Computed values

Task: estimate the rev-vdW-DF2 result for Se4 Sn1 Ti1 in P-3m1, #164.
Answer: calculated VBM–CBM gap 0.00 eV

Q: What does DFT-r2SCAN give for Cd4 Hg1 Se5 in P3m1, #156?
A: The lattice parameter a is 4.351 Å, the c-axis length is 35.48 Å, the volumetric mass density is 5.965 g/cm³, the average nearest-neighbor distance ⟨dNN⟩ is 2.662 Å, the minimum first-shell distance around Se is 2.657 Å and the maximum distance from Se to its first-shell neighbors is 2.685 Å.

When unstrained BaTiO3 (phase not stated) is measured, the electron mass is 10 m_e (smallest effective mass, slightly oxygen-deficient).
Q: What does GLLB-SC give for rhombohedral BaTiO3 (-0.8% [0001] uniaxial strain)?
A: The electron effective mass m* is 1.19 mₑ.

Q: What does PBE+U give for Cu2 F12 Sr2 V1 in P-1, #2?
A: The heat of formation is -3.04 eV per atom.

Q: What does SevenNet-0 (machine-learned potential) give for φ-AgIn2 in I4/mcm?
A: The heat of formation is -0.05 eV per atom.

Task: estimate the DFT-PBEsol result for F3 Y1 in Pm-3m, #221.
Answer: VRH shear modulus G 30.13 GPa, VRH Young's modulus 80.03 GPa, C11 207.7 GPa, C12 12.44 GPa and C44 9.81 GPa

Q: What does DFT-PBEsol give for B4 Pb1 Zn1 in Pmmm, #47?
A: The heat of formation is 0.61 eV per atom.

Experimentally, unstrained HfSiO4 (I41/amd) has a highest zone-centre phonon of 1022 cm⁻¹ (powder, Raman spectroscopy).
Q: What does PET-OMat-S (machine-learned potential) give for zircon-type HfSiO4 ([100], [001] shear strain component = +2.25%) (remark: without LO-TO splitting)?
A: The maximum zone-center phonon frequency (no LO-TO splitting) is 992 cm-1.

Q: What does DFT-PBEsol give for K2AgFeF6 in Fm-3m?
A: The volume per atom is 15.7 Å3/atom.

Q: What does PBE0@PBE give for MgAl2O4 in Imma?
A: The calculated lowest direct band-gap energy E_dir is 7.059 eV.

Q: What does DFT-PBEsol give for Ba1 O6 Sc2 Zr1 in R32, #155?
A: The calculated VBM–CBM gap is 3.03 eV.

As measured, PbTiO3 (P4mm) has a volume of 12.62 Å³/atom (298 K, diffraction).
Task: estimate the DFT-PBE result for tetragonal perovskite PbTiO3 (remark: doubtful: it relaxed to a cell whose proportions differ from the given one's by over 8%).
Answer: volume per atom 14.0 Å3/atom

When WTe2 (6-layer polytype, Pmn21) is measured, the band gap is 0.03 eV (film, doped, 2 layers, 10 K, ARPES).
Q: What does r2SCAN+rVV10 give for 2H-WTe2?
A: The calculated VBM–CBM gap is 0.97 eV.

Task: estimate the DFT-PBE result for Cd1 S3 Sn2 in P-3m1, #164.
Answer: volume per atom 23.7 Å3/atom

Task: estimate the DFT (LDA) result for Fe1 Sb2 in Pnnm, #58.
Answer: net magnetic moment μ 0.30 Bohr magnetons per atom

Q: What does PET-MAD-S 1.6 (machine-learned potential) give for YSc2InN4 in I4/mmm (-3% uniaxial strain along [110])?
A: The volume per atom is 12.4 Å3/atom.

Task: estimate the BLYP result for Al4 Rh1 in R-3m, #166.
Answer: volume per atom 16.8 Å3/atom

Q: What does DFT-r2SCAN give for Mo1 N2 W1 in P3m1, #156 (+3% isotropic strain within the (10-10) plane) (remark: doubtful: the average over energy may be far from the value at the Fermi level itself, and can even change the other way)?
A: The density of states N(E) averaged over approximately EF ± 0.2 eV is 0.628 states/eV per atom.

Task: estimate the PBE+D3(BJ) result for In1 S1 in P63/mmc, #194.
Answer: C13 14.14 GPa, C33 40.72 GPa, C44 10.31 GPa and polycrystalline Poisson's ratio ν (Hill average) 0.273

Task: estimate the DFT-PBEsol result for Al2 Ga3 N5 in R3m, #160 (+1.5% isotropic strain within the (0001) plane).
Answer: harmonic mean of the directional hole effective masses 0.504 mₑ, energy difference ΔE with respect to the unstrained lattice 6.865 meV per atom and avg. in-plane stress (+ = tension) 6.591 GPa

Task: estimate the GW (G₀W₀@LDA) result for B1 Ga1 N2 in P-4m2, #115.
Answer: calculated lowest direct band-gap energy E_dir 4.933 eV

Task: estimate the DFT-PBE result for Sn5Ge2Si3 in R3m (+3% uniaxial strain along [0001]).
Answer: mean strain normal to the load axis -0.621 %

Task: estimate the DFT (LDA) result for Mo1 S4 V1 in P-6m2, #187 (-0.5% isotropic strain within the (0001) plane) (remark: doubtful).
Answer: energy difference ΔE with respect to the unstrained lattice 0.448 meV per atom and avg. in-plane stress (+ = tension) -1.193 GPa

Task: estimate the PET-MAD-S 1.6+D3(BJ) (machine-learned potential) result for In4Te2SeS in P3m1.
Answer: bulk modulus 27 GPa

Task: estimate the DFT-PBEsol result for Mn1 Ni6 Pt1 in Fm-3m, #225.
Answer: lattice parameter a 7.125 Å, volumetric mass density 11.06 g/cm³, average nearest-neighbor distance ⟨dNN⟩ 2.519 Å, minimum first-shell distance around Ni 2.519 Å and maximum distance from Ni to its first-shell neighbors 2.519 Å

Q: What does PBE+D3(BJ) give for Br2 Lu1 O2 Sc1 in P4mm, #99 (-2.4% isotropic strain within the (001) plane)?
A: The εs is 17.2.

Q: What does AM05 give for Ge5 Si3 in Cm, #8 (-2% [010] uniaxial strain)?
A: The energy difference ΔE with respect to the unstrained lattice is 4.071 meV per atom and the applied uniaxial stress (σ > 0 for tension) is -2.980 GPa.

Q: What does DFT-r2SCAN give for N6 Nb1 Ta2 V3 in P-6, #174 (remark: doubtful: the average over energy may be far from the value at the Fermi level itself, and can even change the other way)?
A: The density of states N(E) averaged over approximately EF ± 0.4 eV is 0.218 states/eV per atom.

Q: What does bond-order (force field) give for Cd4 Se3 Te1 in P3m1, #156 (-1.5% [0001] uniaxial strain)?
A: The energy difference ΔE with respect to the unstrained lattice is 1.331 meV per atom and the applied uniaxial stress (σ > 0 for tension) is -0.971 GPa.

Q: What does rigid-ion Morse (force field) give for Al2 Ge3 Li2 O12 Si1 in P1, #1 (-0.8% [100] uniaxial strain)?
A: The energy difference ΔE with respect to the unstrained lattice is 0.320 meV per atom and the applied uniaxial stress (σ > 0 for tension) is -1.187 GPa.

Q: What does PBE+D3(BJ) give for Nb1 Se2 Sn1 Te2 in P-6m2, #187 (at 3 gigapascals)?
A: The density of states N(E) averaged over approximately EF ± 0.2 eV is 0.506 states/eV per atom.

Task: estimate the MACE-MPA-0 (machine-learned potential) result for S8 Si3 Sn1 in Pmmm, #47.
Answer: heat of formation -0.19 eV per atom